crystal; space group; system; experiment; functional; result
Ti2MnFeIr2Al2; P-4m2, No. 115; -; -; DFT-PBEsol; "density of states within about 0.2 eV of the Fermi energy 0.568 states/eV per atom; electron spin polarization in an energy window around EF -79.30 %; maximum local spin moment 0.953 μB; MCA energy (positive for easy-axis anisotropy) -0.031 meV atom⁻¹; E_MCA/V (easy axis positive) -0.375 MJ/m³; μ_orb of the most magnetic element 0.066 μB"
TaPt2Pd; Pmmn, No. 59; -; -; SevenNet-l3i5 (machine-learned potential); bulk modulus B0 258 GPa
Y4CoIrPd; P2/m, No. 10; -; -; DFT-HSE06; density of states within about 0.4 eV of the Fermi energy 0.430 states/eV per atom
Al3Mo2Cu; P4/mmm; -; -; DFT-HSE06; "elastic stiffness c33 273.7 GPa; elastic stiffness c44 62.79 GPa; Poisson's ratio νH in the Hill approximation 0.314; polycrystalline longitudinal sound velocity 5.950 km s⁻¹; transverse wave speed cT in a polycrystalline solid 3.101 km s⁻¹; Debye characteristic temperature from elastic data 420.0 K"
PdSn4; Ccce; +2% uniaxial strain along [100]; unstrained PdSn4 (Ccce): volume = 23.55 Å³/atom (diffraction); vdW-DF-C09; mean atomic volume 24.5 Å³/atom
BeCu2GeS4; Aem2, No. 39; -; -; DFT-PBEsol; electron effective mass m* 0.27 m_e
HgCoC4N4Se4; I-4; -; -; PBEsol+DMFT; calculated Eg 2.86 eV
SrMg6Al2; P4/mmm, No. 123; -0.75% (001) biaxial strain; -; DFT-r2SCAN; "E_strain 0.533 meV atom⁻¹; avg. in-plane stress (+ = tension) -0.468 GPa"